{"compound": "MoNbSr2O6", "space_group": "No. 12", "method": "r2SCAN+rVV10", "largest atomic moment [μB]": 1.35, "magnetisation [T]": 0.00, "lead of parallel spins over the best other order [meV per magnetic atom]": -167}
{"compound": "Ruddlesden-Popper FeSr2O4", "method": "r2SCAN", "remark": "the magnetic order is undecided", "largest atomic moment [μB]": 3.14, "magnetisation [T]": 0.49, "size of the spin polarisation at Fermi level [%]": 35, "lead of parallel spins over the best other order [meV per magnetic atom]": 1, "measured": "ordered moment 3.5 μB (for Fe, the largest in a cycloid that falls to 1.9 μB, at 1.8 K, by neutron diffraction, on a powder)"}